We ran WC on the (001) surface of AgPbAsS3 (space group P21/c) (7.3 Å film) and found that its electron affinity is 3.66 eV.
When the (010) surface of Y2Sb (space group Pnma) (8.6 Å film) is calculated with PBEsol, the DOS near EF (about ±0.2 eV) is 1.446 states/eV per atom.
When the (001) surface of Ta5Sb4 (space group I4/m) (3.5 Å film) is calculated with PET-OMat-S (machine-learned potential), the surface formation energy is 1.47 J m⁻².
When a thin (100)-oriented layer of strontium peroxide (SrO2) (~10 Å thick, outermost O replaced by S) is calculated with PBEsol, the calculated E_gap is 1.82 eV.
When ZrPdSn (space group P63/mmc) is calculated with BEEF-vdW, the DOS near EF (about ±0.4 eV) is 0.661 states/eV per atom.
We ran LDA on W2Ag2CuAl3 (space group P4mm) and found that its DOS near EF (about ±0.4 eV) is 0.607 states/eV per atom.
When a (001) slab of NbMn4P2 (space group P42/mnm) (9.0 Å thick) is calculated with PET-OMat-S (machine-learned potential), the surface formation energy is 2.39 J m⁻².
When As substituting for B in CuBS2 (space group I-42d) (1 in 10) is calculated with r2SCAN, the calculated widest gap in the density of states around EF is 1.229 eV and the calculated HOMO-LUMO gap is 1.229 eV. Experiment gives CuBS2 (I-42d) an optical gap of 3.61 eV (at an unstated temperature, by diffuse reflectance, on a powder).